First-principles data

Q: What does DFT (PBE) give for In_Ge in AgKGeF6 (F-43m) (substituted fraction x = 1/4)?
A: The substitutional energy is 1.43 eV.

Task: estimate the DFT (PBE) result for the (110) face of indium antimonide (4.7 Å thick film).
Answer: surface energy 0.29 J m-2

Q: What does GLLB-SC give for Cd6SeSTe4 (P3)?
A: The harmonic mean of the directional hole effective masses is 0.243 m₀.

Task: estimate the DFT (PBE) result for dinickel boride (I4/mcm).
Answer: cell length a 4.974 Å, c lattice constant 4.267 Å, mass per unit volume 8.067 g cm⁻³, average nearest-neighbor distance 2.133 Å and minimum distance between any two atoms 2.133 Å
In the lab, Ni2B (I4/mcm) shows a = 4.99, c = 4.244 Å (CuAl2 type) and a density of 7.9 g/cm³ (298 K).

Q: What does DFT-LDA give for double perovskite strontium magnesium tungstate (I4/m)?
A: The calculated maximum bandgap in the neighbourhood of the Fermi energy is 3.008 eV and the calculated HOMO-LUMO gap is 3.008 eV.
Experimentally, Sr2MgWO6 (I4/m) has a band gap of 3.6 eV (powder, diffuse reflectance).

Q: What does DFT (PBEsol) give for α-PbO2-type germanium dioxide?
A: The calculated direct gap Eg,dir is 1.768 eV.
When GeO2 (rutile, P42/mnm) is measured, the band gap is 4.68 eV (10 K, optical absorption).

Q: What does MACE-MPA-0 (machine-learned potential) give for As_Te (site 1 of 3) in Pt4Se5Te3 (P3m1) (substituted fraction x = 1/9) (remark: doubtful: it includes the strain energy of another functional's geometry)?
A: The substitutional energy is 0.27 eV.

Q: What does DFT (PBEsol) give for Hf2CN (P-3m1)?
A: The DOS near EF (about ±0.4 eV) is 0.295 states/eV per atom.